{"formula": "rhombohedral barium titanium oxide", "sg": "R3m, no. 160", "xc": "GLLB-SC", "m_e* [m0]": 1.20, "experiment": "BaTiO3 (P4mm): electron mass = 6.5 m_e"}
{"formula": "CoCl2 (cobalt dichloride)", "case": "2D sheet, uniaxial ε = +4% along the shortest lattice translation", "xc": "HSE06", "VBM depth below vacuum [eV]": 8.2}
{"formula": "ReRh", "sg": "P4/mmm, no. 123", "case": "uniaxially strained by +2% along [110], zero transverse strain", "xc": "LDA", "computed energy gap [eV]": 0.0}
{"formula": "LaCuOSe (lanthanum copper oxyselenide)", "sg": "P4/nmm, no. 129", "case": "biaxial ε_∥ = -0.5%, (110) plane", "xc": "PBEsol0", "computed energy gap [eV]": 3.3, "experiment": "unstrained LaCuOSe (ZrCuSiAs type, P4/nmm): band gap = 2.8 eV"}
{"formula": "Ag2CuSn", "sg": "Pmm2, no. 25", "case": "biaxial ε_∥ = +1.6%, (001) plane", "xc": "PBE", "atomic volume [Å^3/atom]": 19}
{"formula": "rock salt tin monoarsenide", "xc": "r²SCAN", "heat of formation [eV atom⁻¹]": -0.1}
{"formula": "WRu3", "sg": "Pm-3m, no. 221", "case": "cell parameters taken from NbRu3", "xc": "PBEsol", "mean NN distance [Å]": 2.722, "average nearest-neighbor distance at the 12-coordinate W site [Å]": 2.722}
{"formula": "Sn2Ge2SeSTe2", "sg": "Pm, no. 6", "case": "biaxial ε_∥ = +1.5%, (001) plane", "xc": "rev-vdW-DF2", "remark": "doubtful", "cell parameter along the c axis [Å]": 11.08, "crystal density [g/cm3]": 5.562, "mean NN distance [Å]": 2.712, "smallest first-neighbour distance of tin [Å]": 2.650, "maximum first-shell Sn–neighbour separation r_max [Å]": 2.941, "strain perpendicular to the (001) plane [%]": -1.944}
{"formula": "Al2AgCu", "sg": "P-6m2, no. 187", "xc": "PBEsol", "remark": "without LO-TO splitting", "highest phonon wavenumber at q = 0 (without LO–TO splitting) [cm⁻¹]": 288}
{"formula": "Bi2Sb2Te3Se3", "case": "2D sheet, biaxially strained in plane by +1.6%", "xc": "PBE", "computed direct band gap [eV]": 0.755}
{"formula": "hexagonal YAlO3", "sg": "P63/mmc", "xc": "PBEsol", "atomic volume [Å^3/atom]": 12, "experiment": "volume = 12.34 Å³/atom (diffraction)"}
{"formula": "Ti3VSi2Ge2", "sg": "Pmmm", "case": "at 12 GPa", "xc": "AM05", "D(E) averaged from about 0.2 eV below to about 0.2 eV above E_F [states/eV per atom]": 0.623}
{"formula": "Tl2CdSnTe4", "sg": "I-42m, no. 121", "case": "uniaxial strain ε = -1.5% along [110]", "xc": "MS2", "remark": "doubtful", "m_e* [m0]": 0.19}
{"formula": "Hf3Zr3Si2O16", "sg": "C2, no. 5", "xc": "MACE-MPA-0+D3(BJ) (machine-learned potential)", "heat of formation [eV atom⁻¹]": -3.5}
{"formula": "SrAl2SnO6", "sg": "R3", "xc": "MACE-MPA-0 (machine-learned potential)", "bulk modulus [GPa]": 153}
{"formula": "TaS2", "case": "sheet", "xc": "PBE", "work function Φ [eV]": 5.9}